When Lu2TiO5 (C2/m) is calculated with r2SCAN, the E_f is -3.68 eV per atom. When CoSc7I12 (R-3) is calculated with r²SCAN+U, the E_f is -1.20 eV per atom. When orthorhombic RhBi3 (Pnma, no. 62) is calculated with PBE, the E_f is -0.14 eV per atom. We ran r²SCAN+rVV10 on hexagonal HgF2 (mercuric fluoride) (P-62m, no. 189) and found that its E_f is -1.66 eV per atom. Experiment gives HgF2 (cubic, Fm-3m) a formation enthalpy of -422.6 kJ/mol, or -1.46 eV/atom (298 K). We ran r2SCAN on tetragonal LuAsS (P4/nmm, no. 129) and found that its E_f is -1.67 eV per atom. When orthorhombic IrCuSi (Pnma, no. 62) is calculated with r2SCAN, the E_f is -0.39 eV per atom. When B1 thorium monocarbide is calculated with r2SCAN, the E_f is -0.41 eV per atom. Experiment gives it a formation enthalpy of -123.8 kJ/mol (298 K, standard enthalpy of formation). We ran r2SCAN on orthorhombic Sc2RhSn6 (Cmmm, no. 65) and found that its E_f is -0.43 eV per atom. When K2IrO3 (Immm) is calculated with r²SCAN+rVV10, the E_f is -1.33 eV per atom. We ran r2SCAN on LaPt3B2 (P6/mmm) and found that its E_f is -0.59 eV per atom. When orthorhombic CNCl (cyanogen chloride) (Pmmn, no. 59) is calculated with HSE06+D3, the E_f is 0.35 eV per atom. We ran r2SCAN on cubic Li3Ni4Zn4Ga5 (P-43m, no. 215) and found that its E_f is -0.25 eV per atom. When monoclinic NH4PCl4 (C2/m, no. 12) is calculated with r²SCAN+D4, the E_f is -0.70 eV per atom. We ran r2SCAN on matlockite-type calcium hydride chloride and found that its E_f is -1.75 eV per atom. In experiments on CaHCl (P4/nmm), the formation enthalpy is -504.2 kJ/mol (at 298 K). We ran r2SCAN on monoclinic Cs2RbYF6 (P2_1/c, no. 14) and found that its E_f is -3.58 eV per atom. We ran HSE06 on CsLuF4 (P-3m1) and found that its E_f is -3.74 eV per atom. We ran PBEsol on rhombohedral SrPr3IrP3 (R-3m, no. 166) and found that its E_f is -1.17 eV per atom. When orthorhombic UFe2SiC (Cmcm, no. 63) is calculated with r2SCAN, the E_f is -0.30 eV per atom. We ran r2SCAN on RbMgBe3F9 (R3) and found that its E_f is -3.55 eV per atom. We ran r²SCAN+U+rVV10 on triclinic MnSb2F12 (P-1, no. 2) and found that its E_f is -2.59 eV per atom. We ran PBE on rhombohedral NbN (niobium nitride) (R-3m, no. 166) and found that its E_f is -1.02 eV per atom. As measured, NbN (phase not stated) has a formation enthalpy of -56.2 kcal/mol, or -1.22 eV/atom (298 K). When hexagonal KCr2SbO6 (P6_322, no. 182) is calculated with r2SCAN, the E_f is -2.09 eV per atom. When orthorhombic Ce2TiN3 (Immm, no. 71) is calculated with PBE, the E_f is -1.44 eV per atom. We ran HSE06 on monoclinic LaReO2N2 (C2/c, no. 15) and found that its E_f is -1.54 eV per atom.